First-principles data

Task: estimate the PET-OMAD-S+D3(BJ) (machine-learned potential) result for BiSbTe3 in P21/m.
Answer: atomic volume 30.6 Å³ per atom

Q: What does DFT (PBE) give for LaCoIn3Ga in Cmcm?
A: The atomic volume is 22.5 Å³ per atom.

Q: What does DFT (PBE) give for CoCuAl in P3m1?
A: The atomic volume is 12.4 Å³ per atom.

Task: estimate the PET-MAD-S 1.6 (machine-learned potential) result for InScN2 in P3m1 (+2% biaxial strain in the (0001) plane).
Answer: atomic volume 14.9 Å³ per atom

Q: What does DFT-LDA give for YAl₅N₆ in P3m1?
A: The atomic volume is 11.3 Å³ per atom.

Task: estimate the SCAN result for rock-salt TaC.
Answer: atomic volume 11.0 Å³ per atom
In experiments on it, the volume is 11.04 Å³/atom (diffraction).

Q: What does GFN1-xTB (tight binding) give for TiPtSe4 in P-3m1 (+1% biaxial strain in the (0001) plane) (remark: doubtful: it relaxed to a cell whose proportions differ from the given one's by over 8%)?
A: The atomic volume is 19.1 Å³ per atom.

Task: estimate the DFT (PBE) result for WMo in Cmmm (ε_[001] = -0.8%, uniaxial).
Answer: atomic volume 15.9 Å³ per atom

Task: estimate the DFT (PBE) result for Zn₂Cd₂O₃S in P4/mmm.
Answer: atomic volume 13.6 Å³ per atom

Q: What does DFT (PBE) give for 2H-SiC in P63mc (-2% uniaxial strain along [1-100])?
A: The atomic volume is 10.3 Å³ per atom.
Measurements on unstrained SiC (P63mc) find a volume of 10.34 Å³/atom (diffraction).

Q: What does PET-OMat-S (machine-learned potential) give for SnGeSi₁₀ in Cm?
A: The atomic volume is 21.8 Å³ per atom.

Task: estimate the DFT (PBEsol) result for Pb₂HfNbO₆ in P4/mmm.
Answer: atomic volume 13.5 Å³ per atom

Task: estimate the MACE-MPA-0 (machine-learned potential) result for CdHgSe₂ in P4/mmm.
Answer: atomic volume 24.2 Å³ per atom

Task: estimate the PBE+D3(BJ) result for InGaSe₂ in P-3m1 ((0001)-plane biaxial strain: +2.4%).
Answer: atomic volume 27.8 Å³ per atom

Q: What does r2SCAN meta-GGA give for Sn₃Ge₅ in P-43m?
A: The atomic volume is 27.3 Å³ per atom.

Task: estimate the MACE-MPA-0 (machine-learned potential) result for ScBi2GaO6 in R-3.
Answer: atomic volume 13.4 Å³ per atom

Q: What does r2SCAN meta-GGA give for LiPbP in P42/mmc?
A: The atomic volume is 26.2 Å³ per atom.

Task: estimate the DFT (PBE) result for InGaAlP₃ in Imm2.
Answer: atomic volume 22.6 Å³ per atom

Task: estimate the LAK result for HfN in P63/mmc.
Answer: atomic volume 11.8 Å³ per atom
When HfN (Fm-3m) is measured, the volume is 11.53 Å³/atom (diffraction).

Task: estimate the PET-MAD-S 1.6 (machine-learned potential) result for Ca₂Y₂CAs₂ in P-6m2.
Answer: atomic volume 25.9 Å³ per atom

Q: What does DFT (PBE) give for Ti2SiGe in Pmmm (at 10 GPa)?
A: The atomic volume is 14.4 Å³ per atom.

Q: What does DFT (PBEsol) give for alpha-Zr in P63/mmc?
A: The atomic volume is 22.5 Å³ per atom.
Experimentally, it has a volume of 23.28 Å³/atom (diffraction).

Task: estimate the DFT (PBEsol) result for TiPd5 in F-43m.
Answer: atomic volume 15.4 Å³ per atom

Q: What does SevenNet-l3i5 (machine-learned potential) give for FeCo₂Ni in P4/mmm?
A: The atomic volume is 10.3 Å³ per atom.

Task: estimate the DFT (PBEsol) result for Ti2TaMoSi4 in Pmm2.
Answer: atomic volume 14.7 Å³ per atom

Task: estimate the DFT (PBE) result for TaN in P6₃/mmc.
Answer: atomic volume 10.7 Å³ per atom
Experimentally, TaN (P63/mmc) has a volume of 9.89 Å³/atom (diffraction).

Task: estimate the SevenNet-0+D3(BJ) (machine-learned potential) result for HfZrO4 in R-3m.
Answer: atomic volume 11.0 Å³ per atom

Task: estimate the DFT (PBEsol) result for Ba₂HfTiO₆ in P4/mmm (P = 1.5 GPa).
Answer: atomic volume 13.3 Å³ per atom

Task: estimate the DFT (PBE) result for Ga4ScAlN6 in Cm (-3.6% uniaxial strain along [001]).
Answer: atomic volume 11.8 Å³ per atom

Task: estimate the DFT (PBEsol) result for TaNbS₅ in I4mm.
Answer: atomic volume 33.6 Å³ per atom

Q: What does CHGNet 0.3.0 (machine-learned potential) give for CdZn₂S₂Se in I-4m2?
A: The atomic volume is 23.3 Å³ per atom.

Task: estimate the r2SCAN meta-GGA result for BaSnHf2O6 in P4/mmm (at 10 GPa).
Answer: atomic volume 13.5 Å³ per atom